Simulation summary

CuO (I4/mmm) | r²SCAN linear response, mean field | mean-field Néel temperature by linear response: 461 K
Cr2WO6 (P-31m) | DFT-r2SCAN | energy of formation: -2.4 eV/atom
SrReF6 (Fm-3m) | DFT-r2SCAN | net moment: 0.0 μB/atom
Mn4Fe6C (Cmmm) | DFT-r2SCAN | shear modulus: 69 GPa | Young's modulus: 179 GPa
K8Fe3S8 (C2) | DFT-r2SCAN | density: 2.33 g/cm³ | cohesive energy: 3.50 eV/atom
rocksalt NiO | DFT-HSE06 | largest atomic moment: 1.68 μB | magnetisation: 0.00 T | lead of parallel spins over the best other order: -107 meV per magnetic atom; vs expt.: ordered moment = 1.94 μB (for Ni, at 2 K, by neutron diffraction, on a powder)
CrAsO4 (Cm) | r²SCAN+U (remark: the magnetic order is undecided) | net moment: 0.2 μB/atom
NaFe2Mo3O12 (P-1) | r²SCAN+U | largest atomic moment: 4.02 μB | magnetisation: 0.00 T | lead of parallel spins over the best other order: -2 meV per magnetic atom